Calculated properties

Task: estimate the r²SCAN+rVV10 result for monoclinic WVNbZrO<sub>10</sub> [P2].
Answer: calculated band gap 2.00 eV

Task: estimate the DFT (r2SCAN) result for LaYTc2O10 [P-4m2].
Answer: calculated band gap 1.79 eV

Q: What does DFT (r2SCAN) give for the (001) monoclinic Ti<sub>4</sub>N<sub>3</sub> surface [C2/m]?
A: The surface energy is 2.32 J/m².

Task: estimate the hybrid DFT (HSE06) result for triclinic Cu<sub>4</sub>B<sub>4</sub>TeSe<sub>7</sub> [P1].
Answer: calculated band gap 2.52 eV

Q: What does Meep, on r²SCAN with the gap of HSE06 give for tetragonal BiAg<sub>6</sub>Li<sub>11</sub>NaSb<sub>5</sub> [P-4m2] (gap: HSE06, wavelength: 365, period: 100, width: 27, height: 150)?
A: The wire-grid extinction ratio at 365 nm is 54.2 dB and the wire-grid transmittance at 365 nm is 66 %.

Task: estimate the r²SCAN+rVV10 result for LiHg2GaSe4 [I-42m] (temperature: 300).
Answer: lattice thermal conductivity along c at 300 K by the Boltzmann equation in r2SCAN 0.49 W/(m K)

Q: What does r²SCAN+rVV10 give for triclinic GeNb<sub>2</sub>Te<sub>4</sub> [P-1]?
A: The density is 6.90 g/cm³, the energy above competing phases is -27 meV/atom and the cohesive energy is 4.50 eV/atom.

Task: estimate the anisotropic Eliashberg theory in r²SCAN result for cubic IrMo<sub>6</sub>Ge [Pm-3].
Answer: superconducting temperature by anisotropic Eliashberg theory in r2SCAN 0.3 K

Q: What does DFT (PBEsol) give for orthorhombic AlLaN<sub>2</sub> [P2<sub>1</sub>2<sub>1</sub>2<sub>1</sub>]?
A: The bulk modulus is 143 GPa.

Q: What does hybrid DFT (HSE06) give for rhombohedral TmBO<sub>3</sub> [R-3c] (remark: without LO-TO splitting)?
A: The top optical phonon is 1268 cm⁻¹.

Task: estimate the r²SCAN+rVV10 result for the (101) triclinic NaKSb<sub>2</sub>Se<sub>2</sub>S<sub>2</sub> surface [P1].
Answer: surface energy 0.29 J/m²

Task: estimate the DFT (r2SCAN) result for monoclinic AlBe<sub>12</sub>B<sub>6</sub> [C2/m].
Answer: energy of formation 0.04 eV per atom

Task: estimate the DFT (r2SCAN) result for rhombohedral NbTiBaKO<sub>6</sub> [R3m].
Answer: static permittivity 42.0

Experimentally, ScB2 (P6/mmm) has a bulk modulus of 196 GPa (powder, high-pressure X-ray diffraction).
Q: What does r²SCAN, Reuss's bound at 300 K give for AlB2-type ScB2 [P6/mmm]?
A: The Reuss bulk modulus at 300 K by r2SCAN is 187.6 GPa.

Q: What does r²SCAN+rVV10 give for rhombohedral InSiSe<sub>3</sub> [R-3]?
A: The net moment is 0.00 μB per atom.

Task: estimate the hybrid DFT (HSE06) result for triclinic Mg<sub>2</sub>AsI<sub>6</sub>F [P-1].
Answer: energy of formation -1.11 eV per atom